[HSE06 hybrid DFT] rhombohedral PbSiGe3C5 [R3m]: calculated band gap = 1.2 eV
[HSE06 hybrid DFT] trigonal ordered Hg0.5Zn0.5S0.5Se0.5(11-20) surface [P3m1], 10.1 Å film: calculated band gap = 1.9 eV
[r2SCAN meta-GGA] Heusler LiAg2In: calculated band gap = 0.0 eV
[DFT (PBEsol)] hexagonal TiWGe [P-62m]: calculated band gap = 0.0 eV
[HSE06 hybrid DFT] wurtzite MgTe(11-20) surface, 11.4 Å film: calculated band gap = 3.5 eV; vs experiment: bulk MgTe (β, wurtzite, P63mc): band gap = 3.49 eV (direct)
[DFT-LDA] MgLu, (11-20) thin film, about 10 Å thick: calculated band gap = 0.0 eV
[DFT (PBE)] HfLiGa [P-6m2], (11-20) surface, 4.4 Å film: calculated band gap = 0.0 eV
[HSE06@PBE] wurtzite GaP [P63mc], (10-10) surface, 10.1 Å film: calculated band gap = 2.2 eV; vs experiment: GaP (P63mc): band gap = 2.19 eV (nanostructure, film, 10 K, photoluminescence excitation)
[HSEsol] Si-I(111) surface, 9.5 Å film, hydrogen-capped: calculated band gap = 1.7 eV; vs experiment: bulk Si (diamond, Fd-3m): band gap = 1.17 eV
[DFT (PBE)] WZ InP(10-10) surface, 10.9 Å film: calculated band gap = 1.0 eV; vs experiment: InP (P63mc): band gap = 1.42 eV (nanostructure, 300 K, photoluminescence)
[HSE06@PBE] beta-Si3N4(0001) surface [P6_3/m], 4.4 Å film: calculated band gap = 2.6 eV; vs experiment: bulk Si3N4 (amorphous): band gap = 5.0 eV (stoichiometric)
[HSE06@PBE] B2 KCl(110) surface [Pm-3m], 8.1 Å film: calculated band gap = 5.4 eV; vs experiment: bulk KCl (NaCl structure, Fm-3m): band gap = 8.5 eV (approximate value)
[PBEsol0] monoclinic Ga2AlBP4 [Pm]: calculated band gap = 2.0 eV
[HSE06 hybrid DFT] cubic ordered BaZr0.5Ti0.5O3 [Fm-3m]: calculated band gap = 3.8 eV; vs experiment: BaZr0.5Ti0.5O3 (alloy, Pm-3m): band gap = 3.3 eV (diffuse reflectance)
[HSE06@PBE] rhombohedral Bi2Se3 [R-3m]: calculated band gap = 0.5 eV; vs experiment: band gap = 0.27 eV (tetradymite, 298 K)
[r2SCAN meta-GGA] cubic PdSe2(100) surface, 12.4 Å film: calculated band gap = 0.0 eV; vs experiment: bulk PdSe2 (Pbca): band gap = 0.4 eV (thermal gap)
[vdW-DF] orthorhombic ordered W0.5Mo0.5Te2 [Pmma], two-dimensional crystal, 2 layers: calculated band gap = 0.9 eV
[DFT (PBEsol)] orthorhombic Pd4Co2Si3(010) surface [Amm2], 15.5 Å film: calculated band gap = 0.0 eV
[DFT (PBEsol)] monoclinic IrCoGeSi(100) surface [P2_1], 4.6 Å film: calculated band gap = 0.0 eV
[PBEsol0] orthorhombic ordered AlP0.75Sb0.25 [Pmm2]: calculated band gap = 1.9 eV
[r2SCAN meta-GGA] cubic ordered Sn0.625Si0.375 [P-43m] (remark: doubtful: the gap is so narrow that the bands may be crossed or inverted): calculated band gap = 0.1 eV
[PW91] Co6Fe4NiPt [Fmm2]: calculated band gap = 0.0 eV
[rev-vdW-DF2] GaSc2BN4 [Aem2]: calculated band gap = 1.5 eV
[DFT (PBEsol)] orthorhombic NaSi2N3 [Cmc2_1]: calculated band gap = 4.3 eV
[BLYP] rhombohedral Li2NbBiO6(11-20) surface [R-3], 5.2 Å film: calculated band gap = 1.1 eV
[HSEsol] hexagonal ScY2AlO6(11-20) surface [P-6m2], 3.5 Å film: calculated band gap = 5.0 eV
[HSE06 hybrid DFT] orthorhombic ordered Hg0.4Zn0.6S0.8Se0.2 [Imm2]: calculated band gap = 1.6 eV
[DFT-LDA] trigonal In2AlSb2As(11-20) surface [P3m1], 6.6 Å film: calculated band gap = 0.2 eV
[r2SCAN meta-GGA] L12 NbZn3(111) surface, 9.1 Å film: calculated band gap = 0.0 eV
[LDA (VWN)] NiAs-type VP [P63/mmc], (10-10) surface, 13.6 Å film: calculated band gap = 0.0 eV
[DFT-LDA] TaVN2 [P-6]: calculated band gap = 0.0 eV
[PW91] Mo2WSe3Te3, two-dimensional crystal: calculated band gap = 1.2 eV